{"compound": "NbWSi3C5", "space_group": "P3m1", "system": "N substituting for C (site 4 of 5), 1 in 20", "method": "r2SCAN", "unit cell dimension a [Å]": 3.136, "lattice parameter c [Å]": 13.54, "mean dopant-site bond length (CN = 4) [Å]": 2.014, "ΔV_atom/V_atom [%]": -0.312}
{"compound": "orthorhombic Cd2O4Sn", "system": "substitutional H impurity at the O site (4-fold site), 1 in 16", "method": "r2SCAN", "unit cell dimension a [Å]": 5.593, "unit cell dimension b [Å]": 10.03, "lattice parameter c [Å]": 3.221, "ΔV_atom/V_atom [%]": 1.735}
{"compound": "Al4Pt2RhRu", "space_group": "P4mm, #99", "system": "substitutional Au impurity at the Ru site, 1 in 4", "method": "r2SCAN", "unit cell dimension a [Å]": 3.094, "lattice parameter c [Å]": 11.64, "mean dopant-site bond length (CN = 8) [Å]": 2.687, "ΔV_atom/V_atom [%]": 1.204}
{"compound": "CN3S3Sc8", "space_group": "R-3m, #166", "method": "r2SCAN", "unit cell dimension a [Å]": 6.709, "lattice parameter c [Å]": 17.37}
{"compound": "ordered Cd0.2Zn0.8Te", "space_group": "Cm, #8", "system": "substitutional Li impurity at the Cd site, 1 in 5", "method": "r2SCAN", "unit cell dimension a [Å]": 14.50, "unit cell dimension b [Å]": 4.361, "lattice parameter c [Å]": 10.71, "mean dopant-site bond length (CN = 4) [Å]": 2.705, "ΔV_atom/V_atom [%]": -0.820}
{"compound": "AsIn6P5", "space_group": "Pm, #6", "method": "r2SCAN", "unit cell dimension a [Å]": 7.273, "unit cell dimension b [Å]": 4.199, "lattice parameter c [Å]": 10.29}
{"compound": "In4Ni2Sc3", "space_group": "P-6, #174", "system": "substitutional Pb impurity at the In site (11-fold site), 1 in 12", "method": "r2SCAN", "unit cell dimension a [Å]": 7.533, "lattice parameter c [Å]": 3.546, "mean dopant-site bond length (CN = 11) [Å]": 3.163, "ΔV_atom/V_atom [%]": 0.933}
{"compound": "Cu2ZnZr", "space_group": "Fm-3m, #225", "method": "r2SCAN", "unit cell dimension a [Å]": 6.161, "density [g cm⁻³]": 8.059, "mean nearest-neighbour (NN) spacing [Å]": 2.668, "separation of the closest pair of atoms [Å]": 2.668, "expt.": "a = 6.18 Å (diffraction)"}
{"compound": "B6CaW2", "space_group": "Immm, #71", "system": "substitutional Al impurity at the B site (8-fold site), 1 in 18", "method": "r2SCAN", "unit cell dimension a [Å]": 3.127, "unit cell dimension b [Å]": 7.175, "lattice parameter c [Å]": 8.635, "mean dopant-site bond length (CN = 2) [Å]": 2.039, "ΔV_atom/V_atom [%]": 3.584}
{"compound": "PtPdAl", "space_group": "Pnma", "method": "r2SCAN", "unit cell dimension a [Å]": 5.408, "unit cell dimension b [Å]": 4.077, "lattice parameter c [Å]": 7.866}
{"compound": "pyrochlore Ge2In2O7", "system": "substitutional Te impurity at the Ge site, 1 in 8", "method": "r2SCAN", "unit cell dimension a [Å]": 9.849, "mean dopant-site bond length (CN = 6) [Å]": 2.135, "ΔV_atom/V_atom [%]": 3.439}
{"compound": "Ag2BaF2SrTe2", "space_group": "P4mm, #99", "system": "substitutional Bi impurity at the Te site (site 2 of 2), 1 in 8", "method": "r2SCAN", "unit cell dimension a [Å]": 4.429, "lattice parameter c [Å]": 9.811, "mean dopant-site bond length (CN = 4) [Å]": 2.867, "ΔV_atom/V_atom [%]": 0.514}